rhombohedral Sr2PtHg in R3m, #160 was studied in GGA-PBEsol (remark: without LO-TO splitting), where its highest zone-center phonon frequency equals 138 cm-1.

Within r2SCAN+D3(BJ), C7H3F2N in P21/m (at 3 GPa) (remark: doubtful) is found to have a hole mass (harmonic mean over directions) of 2.352 m_e.

Within r²SCAN, trigonal InSnO3 in P-31m, #162 is found to have a density of 5.433 g/cm³, a mean distance to the nearest neighbour of 2.021 Å, a lattice constant a of 5.490 Å, a lattice constant c of 6.592 Å and a mean distance from the In site to its 6 nearest neighbours of 2.166 Å.

Within MACE-MPA-0+D3(BJ) (machine-learned potential), C10H5ClO3 in P-1 (at 6 GPa) (remark: doubtful: it relaxed to a cell whose proportions differ from the given one's by over 8%) is found to have a volume of 9.4 Å³/atom. In the lab, C10H5ClO3 (P-1) at ambient pressure shows a volume of 11.05 Å³/atom (100 K, diffraction).

hexagonal Xe (xenon) in P6_3/mmc, #194 (P = 1.5 GPa) was studied in EV93, where its mean electron effective mass equals 0.38 m_e.

tetragonal molybdenum monoboride was studied in HSEsol, where its volume equals 10.0 Å³/atom. In the lab, it shows a volume of 10.23 Å³/atom (diffraction).

hexagonal LaFe2Ge in P6_3/mmc, #194 was studied in MACE-MPA-0 (machine-learned potential), where its volume equals 19.2 Å³/atom.

TiNi3 in Pmmn was studied in HSE (remark: doubtful: it includes the strain energy of another functional's geometry), where its formation energy equals -0.37 eV/atom. In experiments on TiNi3 (hexagonal, P63/mmc), the formation enthalpy is -33.5 kcal/mol, or -0.363 eV/atom (298 K).